{"formula": "hexagonal CsNiF3", "sg": "P63/mmc", "case": "spins ferromagnetic", "xc": "PBEsol+SOC", "largest local magnetic moment (spin contribution) [Bohr magnetons]": 1.626, "largest single-atom μ_orb (magnitude) [Bohr magnetons]": 0.140, "experimental value": "CsNiF3 (P63/mmc): ordered moment = 2.26 μB (for Ni, neutron diffraction)"}
{"formula": "MgCdCu3Sn", "sg": "P63mc", "xc": "r2SCAN", "mass density [g/cm^3]": 7.619, "avg. NN distance r_NN [Å]": 2.654, "unit-cell edge length a [Å]": 5.158, "cell parameter along the c axis [Å]": 8.440, "Sn-site bond length averaged over the 6 nearest neighbours [Å]": 2.624}
{"formula": "Al5As3Se3", "sg": "Pmm2", "case": "at 2 GPa", "xc": "r2SCAN", "hole effective mass (harmonic mean over directions) [m_e]": 0.915}
{"formula": "Bi2PTe3", "sg": "Cm", "xc": "r²SCAN+D3(BJ)", "volume [Å^3/atom]": 32.0}